MACE-MPA-0 (machine-learned potential) run on smithsonite (zinc(II) carbonate) (remark: without LO-TO splitting) finished: highest zone-center phonon = 1362 cm⁻¹; vs experiment: highest zone-centre phonon = 1408 cm⁻¹ (powder, Raman)
PBEsol run on GaInN2 (P-4m2, #115), biaxially strained by +1% in the (001) plane, cell otherwise fixed finished: energy relative to the unstrained cell = 2.776 meV/atom, mean in-plane stress, positive in tension = 3.273 GPa